Compound; Symmetry; Case; Functional; Remark; Magnetic moment [μB/atom]; expt.
Ru3VGe2; No. 123; -; HSE12; -; 0.17; -
U2AsN2; P-3m1; -; LDA; -; 0.22; -
SnV2O6; No. 162; (11-20) face, d_slab = 7.3 Å; r²SCAN; -; 0.00; -
Sn4CoMn; No. 97; (100) face, d_slab = 12.9 Å; WC; -; 0.52; -
CrTaGe; No. 189; (10-10) face, d_slab = 17.4 Å; GGA-PBEsol; -; 0.16; -
CrLiSe2; No. 164; -; MS0; -; 0.75; -
Fe2Na2OSe2; No. 139; (100) face, d_slab = 8.0 Å; GGA-PBEsol; -; 1.12; -
AlMnSi; No. 129; -; optPBE-vdW; -; 0.53; -
NiPtCo4Fe4; No. 38; (010) face, d_slab = 7.2 Å; GGA-PBEsol; -; 1.88; -
Y6MnSn2; -; (10-10) film, about 14 Å thick (on the ordered crystal's own axes), with Pb for the outermost Sn; HSE06; -; 0.02; -
PdNi4Cu4; I4/mmm; (100) surface, 7.6 Å film; GGA-PBEsol; -; 0.23; -
Fe3GaCu4S8; No. 5; -; r²SCAN; not the ground state; 0.82; -
Al8Rh2Fe; -; (001) surface slab, film thickness ~11 Å, plane indexed on the ordered lattice; vdW-DF-C09; not the ground state; 0.06; -
Fe4PdPtB4; P4/m; -; GGA-PBEsol; -; 0.74; -
Ni2PtRh; No. 99; (110) face, d_slab = 7.5 Å; r²SCAN; -; 0.76; -
CoPtPdNi; I-4m2; -; r²SCAN; doubtful: the cell isn't fully relaxed; 0.93; -
CuNi3Co6; No. 38; -; GGA-PBEsol; -; 1.19; -
Co3Fe2; -; (0001) surface slab, film thickness ~8 Å, {111}-oriented with respect to the parent cubic axes, Pd in place of the outermost Co; PBEsol+SOC; -; 1.85; -
L12 Fe3Ni; Pm-3m; -; r²SCAN; -; 2.29; -
Ga5Co6Hf; No. 65; (010) face, d_slab = 12.2 Å; HSE06; doubtful; 0.59; -
cubic GaV4Se8; -; -; r2SCAN+D3(BJ); -; 0.39; GaV4Se8 (rhombohedral distorted lacunar spinel, R3m): saturation moment per atom 0.06538 μB (1.8 K, SQUID magnetometry)
CrTi2Zr2N5; No. 139; (110) face, d_slab = 6.6 Å; BLYP; -; 0.30; -
CoFe3Mn; No. 44; (100) face, d_slab = 6.0 Å; LDA; doubtful; 1.20; -
CrPd2Au; P4/mmm; -; GGA-PBEsol; -; 0.82; -